{"compound": "TlGaS2", "space_group": "I4/mcm", "method": "PET-OMAD-S (machine-learned potential)", "shear modulus (Hill average) [GPa]": 13.23, "Young's modulus (Hill average) [GPa]": 34.47, "elastic constant C11 [GPa]": 60.40, "elastic constant C12 [GPa]": 22.54, "elastic constant C13 [GPa]": 2.03, "elastic constant C33 [GPa]": 88.61}
{"compound": "half-Heusler BiPdSc", "space_group": "F4̄3m", "method": "PET-OMAD-S (machine-learned potential)", "shear modulus (Hill average) [GPa]": 40.89, "Young's modulus (Hill average) [GPa]": 106.8, "elastic constant C11 [GPa]": 136.0, "elastic constant C12 [GPa]": 69.68, "elastic constant C44 [GPa]": 47.04, "Poisson's ratio (Hill average)": 0.306}
{"compound": "1T-hafnium(IV) sulfide", "system": "+1% uniaxial strain parallel to [11̄00]", "method": "HSE06+D3(BJ)", "calculated band gap [eV]": 1.84, "measured": "unstrained HfS2 (P-3m1): band gap = 1.96 eV (indirect)"}
{"compound": "cubic Ca₂BrF₃", "space_group": "Pn3̄m", "method": "r²SCAN", "volume [Å³ per atom]": 18.5}
{"compound": "Ag3Si", "space_group": "Cmmm", "method": "r²SCAN", "remark": "doubtful", "lattice constant c [Å]": 2.859}
{"compound": "trigonal Sn₂NbSr₂BaO₉", "space_group": "P3m1", "method": "MACE-MPA-0 (machine-learned potential)", "formation energy [eV per atom]": -2.53}
{"compound": "hexagonal CsY₂TlSe₄ (cesium yttrium thallium selenide)", "space_group": "P6̄m2", "system": "+0.5% uniaxial strain parallel to [0001]", "method": "optB88-vdW", "energy relative to the unstrained cell [meV/atom]": 0.136, "uniaxial stress, positive in tension [GPa]": 0.305}
{"compound": "η-trimanganese dinitride", "system": "-0.8% uniaxial strain parallel to [001]", "method": "PBEsol", "volume [Å³ per atom]": 9.1}
{"compound": "trigonal RbCdYBr₆ (rubidium cadmium yttrium bromide)", "space_group": "P312", "method": "r2SCAN-L", "calculated band gap [eV]": 3.63}
{"compound": "orthorhombic copper germanium selenide", "method": "HISS", "remark": "doubtful", "calculated smallest direct gap [eV]": 0.341, "measured": "band gap = 0.78 eV (direct)"}
{"compound": "OsSi4P4", "space_group": "P1", "system": "+3% uniaxial strain along [010]", "method": "PBEsol", "calculated band gap [eV]": 1.34}
{"compound": "orthorhombic RbKPdBr₄ (rubidium potassium palladium bromide)", "space_group": "Pmmm", "system": "under 1.5 GPa", "method": "r²SCAN", "volume [Å³ per atom]": 32.6}
{"compound": "tetragonal intermetallic PtNiCu₂", "space_group": "P4/mmm", "method": "HSE06", "volume [Å³ per atom]": 12.4}
{"compound": "tetragonal Ga₃CuP₂Se₂", "space_group": "P4̄m2", "method": "SG4", "elastic constant C13 [GPa]": 60.87, "elastic constant C33 [GPa]": 112.0, "elastic constant C44 [GPa]": 48.49, "Poisson's ratio (Hill average)": 0.290, "longitudinal speed of sound in a polycrystal [km/s]": 5.103, "transverse speed of sound in a polycrystal [km/s]": 2.776}
{"compound": "monoclinic GaAl₂InN₂Sb₂", "space_group": "Pm", "method": "HSE06", "remark": "without LO-TO splitting", "highest zone-center phonon frequency [cm⁻¹]": 738}
{"compound": "wurtzite GaP", "space_group": "P63mc", "system": "+3.6% biaxial strain in the (10-10) plane", "method": "GFN1-xTB (tight binding)", "volume [Å³ per atom]": 23.7, "measured": "unstrained GaP (F-43m): volume = 20.24 Å³/atom (diffraction)"}
{"compound": "trigonal MgSr₂BaSi₂O₈", "space_group": "P3̄m1", "method": "CAM-B3LYP", "volume [Å³ per atom]": 13.2}
{"compound": "Al2TeSeAt2", "space_group": "P-1", "method": "PET-MAD-S 1.6+D3(BJ) (machine-learned potential)", "volume [Å³ per atom]": 34.4}
{"compound": "orthorhombic LiRhF₄ (lithium rhodium fluoride)", "space_group": "Cmmm", "method": "HSE06", "calculated smallest direct gap [eV]": 3.943}
{"compound": "orthorhombic V₂Na₂Br₅Cl", "space_group": "Amm2", "method": "r²SCAN", "remark": "not the ground state", "formation energy [eV per atom]": -1.51}
{"compound": "ZrNbAl4", "space_group": "F-43m", "system": "-0.5% biaxial strain in the (001) plane", "method": "LDA", "calculated band gap [eV]": 0.00}
{"compound": "tetragonal Rb₂SeBr₄", "space_group": "I4/mmm", "system": "(110) in-plane biaxial strain of +2%", "method": "GW (G0W0 from PBE)", "calculated smallest direct gap [eV]": 3.922}
{"compound": "monoclinic In₄BAs₂PSb₂", "space_group": "Cm", "method": "LDA", "volume [Å³ per atom]": 25.8}
{"compound": "triclinic Mn₃V₂O₈ (manganese(II) orthovanadate)", "space_group": "P1̄", "method": "r2SCAN+rVV10", "volume [Å³ per atom]": 11.8, "measured": "Mn3V2O8 (Cmce): volume = 11.99 Å³/atom (diffraction)"}